According to rev-vdW-DF2, TaSiC₂ [Pm] (uniaxial strain ε = -1.5% along [001]) has a density of states within about 0.4 eV of the Fermi energy of 0.337 states/eV per atom.
According to PBEsol, Lu (lutetium) [P6₃/mmc] has a density of states within about 0.2 eV of the Fermi energy of 1.631 states/eV per atom and a ⟨vF⟩ of 3.102 10⁵ m/s.
According to PBE, alpha-lithium aluminate has a me* of 0.50 m0.
According to r2SCAN, Sb₂MnO₅ [Cmc2₁] has a max. atomic spin moment ms of 4.410 μ_B.
At the PET-OMat-S (machine-learned potential) level, PtNiSi₂ [P4mm] (uniaxial strain ε = +3% along [100]) shows a volume per atom of 13.3 Å3/atom.
At the PBEsol level, MnCoNi₆ [C2/m] (+0.5% (001) biaxial strain) shows a density of states within about 0.2 eV of the Fermi energy of 1.326 states/eV per atom, a spin polarization near the Fermi level of -64.01 % and a max. atomic spin moment ms of 3.123 μ_B.
At the GW (G0W0 from PBEsol) level, InAlPAs [Pmm2] shows a calculated bandgap of 1.67 eV.
According to PBEsol, LuTaO4 [P-4m2] (at 6 GPa) (remark: doubtful) has a volume per atom of 10.5 Å3/atom. Experiment gives LuTaO4 (P2/c) at ambient pressure a volume of 11.92 Å³/atom (diffraction).
At the PBE level, LaAlO3 [P3m1] shows an E_f of -2.71 eV atom⁻¹. Measurements on LaAlO3 (perovskite, R-3c) find a formation enthalpy of -1801.6 kJ/mol (298 K).
According to SevenNet-0 (machine-learned potential), Tl2InGaSe4 [I-42m] (+1.5% uniaxial strain along [001]) has an E_strained − E_unstrained of 1.080 meV per atom and a uniaxial stress σ (positive in tension) of 0.803 GPa.
At the PBEsol level, TiNbAlC [P3̄m1] shows a calculated bandgap of 0.00 eV.
According to PBE, MnFe₂Pt [Pmm2] has a d_max from Fe to its first coordination shell of 3.091 Å.
According to r2SCAN, H₄FeO₂Cl₂ [C2/m] has a max. atomic spin moment ms of 3.663 μ_B.
At the PW91 level, Ta₃TiC₄ [Pmmm] shows a calculated bandgap of 0.00 eV.
At the PET-OMAD-S (machine-learned potential) level, SnSi4C5 [R3m] shows a frequency of the lowest Γ-point optical mode (negative values denote imaginary frequencies) of 97.75 cm-1.
At the PET-OMat-S (machine-learned potential) level, FeTi₂Te₃Se [Cm] shows a G_Hill of 32.01 GPa and a Hill-averaged Young's modulus of 75.86 GPa.